When half-Heusler PtHfGe [F-43m] (ε_[001] = +2.4%, uniaxial) is calculated with DFT (r2SCAN), the average electron effective mass is 1.04 m0.
We ran DFT (PBEsol) on α-Zr2N2S ((0001) plane strained biaxially by -1.5%) and found that its transverse acoustic velocity v_T in polycrystalline form is 3.880 km s⁻¹ and its elastic-constant Debye temperature T_D is 535.6 K.
We ran DFT (PBEsol) on wurtzite magnesium selenide ((0001) plane strained biaxially by +1%) and found that its cell parameter a is 4.262 Å, its cell parameter along the c axis is 6.709 Å, its density is 3.250 g/cm³, its ⟨d_NN⟩ is 2.579 Å, its shortest bond length from Se to its first coordination sphere is 2.579 Å and its maximum first-shell bond length around selenium is 2.580 Å. When unstrained MgSe (hexagonal, P63mc) is measured, a = 4.145, c = 6.723 Å. When unstrained MgSe (phase not stated) is measured, the density is 4.21 g/cm³.
When TiZrVC2 [R3m] is calculated with DFT (PBEsol), the compression modulus is 166 GPa.
We ran DFT (PBEsol) on beta-trilithium nitride and found that its cell parameter a is 3.524 Å, its cell parameter along the c axis is 6.268 Å, its density is 1.716 g/cm³, its ⟨d_NN⟩ is 2.041 Å, its shortest bond length from N to its first coordination sphere is 2.035 Å and its maximum first-shell bond length around nitrogen is 2.307 Å. As measured, Li3N (P63/mmc) has a = 3.552, c = 6.311 Å (β). As measured, Li3N (P6/mmm) has a density of 1.28 g/cm³.
We ran DFT (PBEsol) on LaMg [Pm-3m] (with the lattice vectors of MgY) (remark: doubtful) and found that its ρ(300 K) is 32.4 micro-ohm cm.
When CsCl-type PbLi is calculated with PBE+D3, the DOS near E_F (about ±0.2 eV) is 0.328 states/eV per atom and the average v_F is 14.82 10⁵ m/s.
We ran DFT (LDA) on hcp Zn [P63/mmc] (+4.5% biaxial strain in the (11-20) plane, other dimensions held) and found that its DOS near E_F (about ±0.2 eV) is 0.237 states/eV per atom, its average v_F is 13.08 10⁵ m/s, its total energy per atom referenced to zero strain is 35.21 meV/atom and its avg. in-plane stress (+ = tension) is 7.837 GPa.
We ran DFT (PBEsol) on rock-salt lithium hydride (under 20 GPa) (remark: without LO-TO splitting) and found that its top zone-centre optical mode is 948 cm^-1. Experiment gives LiH (Fm-3m) at ambient pressure a highest zone-centre phonon of 592.4 cm⁻¹.
When β-lead(IV) oxide is calculated with DFT (r2SCAN), the cell parameter a is 4.993 Å, the cell parameter along the c axis is 3.414 Å, the density is 9.335 g/cm³ and the ⟨d_NN⟩ is 2.169 Å. Experiment gives PbO2 (P42/mnm) a = 4.946, c = 3.379 Å (rutile) and a density of 9.375 g/cm³ (β, single crystal).
We ran WC on Al2Ir [P4/mmm] and found that its DOS near E_F (about ±0.2 eV) is 0.330 states/eV per atom and its average v_F is 8.314 10⁵ m/s.
When Ag [Fm-3m] (-2% biaxial strain in the (001) plane) is calculated with SCC-DFTB (tight binding), the volume is 19.2 Å^3/atom. Experimentally, unstrained Ag (Fm-3m) has a volume of 17.06 Å³/atom (diffraction).
When rock-salt barium monoselenide [Fm-3m] ((001) plane strained biaxially by -1.5%) is calculated with MS2, the total energy per atom referenced to zero strain is 5.439 meV/atom and the avg. in-plane stress (+ = tension) is -1.632 GPa.
When Al2IrRh [P4/mmm] (with the lattice vectors of RhNiAl2) is calculated with DFT (PBE), the computed VBM–CBM gap is 0.00 eV.
When RuB2-type osmium diboride is calculated with DFT (LDA), the computed VBM–CBM gap is 0.00 eV. In the lab, it shows a band gap of 0 eV (orthorhombic, metallic, no gap).
We ran DFT (r2SCAN) on Al5VTaTi [P4/mmm] and found that its ΔH_f is -0.36 eV per atom.